ilmenite NaSbO3 (R-3): calculated and measured properties

Band gap: experiment: 3.6 eV (ilmenite) | calculated: HSE06 4.69 eV; LAK 3.62 eV; LDA 2.73 eV; PBE 2.64 eV; vdW-DF-cx 2.80 eV; PBEsol 2.79 eV; B3LYP 4.91 eV; DD-r2SCANH with spin-orbit coupling 6.49 eV; rev-vdW-DF2 2.69 eV; mBJ 4.84 eV; WC 2.84 eV; HSE06@PBE 4.53 eV; r2SCAN 3.58 eV; DD-RSH-CAM with spin-orbit coupling 6.81 eV
Volume: experiment: 12.92 Å³/atom (diffraction) | calculated: HSE06+D3 12.49 Å³/atom; PET-MAD-S 1.6 (machine-learned potential) 12.97 Å³/atom; rev-vdW-DF2 13.26 Å³/atom; r2SCANh 12.84 Å³/atom; PBEsol 13.16 Å³/atom; CHGNet 0.3.0 (machine-learned potential) 13.57 Å³/atom; PBE 13.64 Å³/atom; r2SCAN 12.96 Å³/atom; MACE-MPA-0+D3(BJ) (machine-learned potential) 12.89 Å³/atom; HSE06 13.05 Å³/atom; PET-OMAD-S (machine-learned potential) 13.25 Å³/atom; LDA 12.77 Å³/atom; the RPA on the volume (on PBEsol's orbitals) 12.98 Å³/atom; revPBE 14.51 Å³/atom